Simulation summary

KMgSb (P4/nmm), -4.5% biaxial strain in the (001) plane; DFT (LDA); mean in-plane stress (negative in compression): -3.148 GPa
zinc-blende SnC (F-43m); DFT (PBE); crystal density: 6.593 g/cc; mean nearest-neighbour (NN) spacing: 2.203 Å; a-axis length: 5.088 Å; mean distance d<sub>avg</sub> of the 4 nearest atoms from the Sn site: 2.203 Å
SrTiO3 (Amm2); RPBE (remark: doubtful: it includes the strain energy of another functional's geometry); relative energy vs. the Pm-3m polymorph: -3.71 meV per atom
tantalum(V) oxide (Cmmm), +4.5% axial strain along [001] at fixed cross-section; HSE06@PBE; theoretical band gap: 3.7 eV [expt.: unstrained Ta2O5 (Amm2): band gap 4.0 eV (powder, diffuse reflectance)]